First-principles data

[r²SCAN+rVV10] rhombohedral Sc2CO [R-3m]: calculated VBM–CBM gap = 0.0 eV
[DD-r²SCANH with spin-orbit coupling] orthorhombic Sc2Se3 [Fddd]: calculated VBM–CBM gap = 1.4 eV [experimental value: band gap 2.13 eV]
[an optimally tuned hybrid] magnesite (MgCO3) [R-3c]: calculated VBM–CBM gap = 9.3 eV
[r2SCAN meta-GGA] orthorhombic WMn3B4 [Pmm2]: calculated VBM–CBM gap = 0.0 eV
[G0W0 with spin-orbit coupling] Ba2Nb2O7 [P-1]: calculated VBM–CBM gap = 6.9 eV
[HSE06 hybrid DFT] tetragonal AgZn2GaS4 [I-42m]: calculated VBM–CBM gap = 2.8 eV
[r2SCAN meta-GGA] orthorhombic Ca2NiSi [Pnma]: calculated VBM–CBM gap = 0.0 eV
[G0W0 with spin-orbit coupling] orthorhombic Na2AgP [Cmcm]: calculated VBM–CBM gap = 1.4 eV
[r2SCAN meta-GGA] Fe11Si5 [Pm-3m]: calculated VBM–CBM gap = 0.0 eV
[HSE06 hybrid DFT] monoclinic HfS2Br2 [C2/m]: calculated VBM–CBM gap = 2.6 eV
[r2SCAN meta-GGA] tetragonal PtGaO4 [I41md]: calculated VBM–CBM gap = 0.0 eV
[HSE06 hybrid DFT] monoclinic Ca2VN3 [C2/c]: calculated VBM–CBM gap = 2.7 eV
[HSE06 hybrid DFT] monoclinic Ag2CdSiSe2S2 [Pc]: calculated VBM–CBM gap = 2.1 eV
[HSE06 hybrid DFT] rhombohedral MnTi3Se6 [R-3]: calculated VBM–CBM gap = 0.6 eV
[DD-r²SCANH with spin-orbit coupling] orthorhombic La4O4Se3 [Amm2]: calculated VBM–CBM gap = 2.4 eV [experimental value: band gap 1.89 eV (diffuse reflectance)]
[HSE06 hybrid DFT] In3AlP4 [P-43m]: calculated VBM–CBM gap = 2.0 eV [experimental value: In3AlP4 (alloy, P63mc): band gap 2.05 eV (nanostructure, 300 K, cathodoluminescence)]
[r2SCAN meta-GGA] Mn4RuGe [Cmmm]: calculated VBM–CBM gap = 0.0 eV
[HSE06 hybrid DFT] monoclinic Pb3TiO5 [P21]: calculated VBM–CBM gap = 3.6 eV
[HSE06 hybrid DFT] beta-MnO2 [P42/mnm]: calculated VBM–CBM gap = 2.1 eV [experimental value: band gap 0.26 eV (powder)]
[evGW0] monoclinic HfSe3 [P21/m]: calculated VBM–CBM gap = 1.3 eV [experimental value: optical gap 1.02 eV (ZrSe3 type, diffuse reflectance spectroscopy)]
[r²SCAN+rVV10] trigonal WTeSe [P-3m1]: calculated VBM–CBM gap = 0.8 eV
[HSE06 hybrid DFT] cubic Mo3Zn2N [P4132]: calculated VBM–CBM gap = 0.0 eV
[HSE06 hybrid DFT] spinel CdSc2S4: calculated VBM–CBM gap = 2.0 eV [experimental value: band gap 2.3 eV (spinel)]
[r2SCAN meta-GGA] brannerite-type MgV2O6 [C2/m]: calculated VBM–CBM gap = 3.0 eV
[r2SCAN meta-GGA] TaW4 [R-3m]: calculated VBM–CBM gap = 0.0 eV
[HSE06 hybrid DFT] SrAgTeF [P4/nmm]: calculated VBM–CBM gap = 2.3 eV
[HSE06 hybrid DFT] LaAsTe [Pnma]: calculated VBM–CBM gap = 0.4 eV
[an optimally tuned hybrid] β-NaAlO2: calculated VBM–CBM gap = 7.8 eV
[r2SCAN meta-GGA] trigonal Mg7Ag2 [P-3m1]: calculated VBM–CBM gap = 0.0 eV
[r2SCAN meta-GGA] rhombohedral Ag3Mg2SbO6 [R-3c]: calculated VBM–CBM gap = 1.5 eV
[HSE06 hybrid DFT] monoclinic AcSeBr [P21/c]: calculated VBM–CBM gap = 3.8 eV
[HSE06 hybrid DFT] orthorhombic Ca3MgO4 [Cmmm]: calculated VBM–CBM gap = 5.6 eV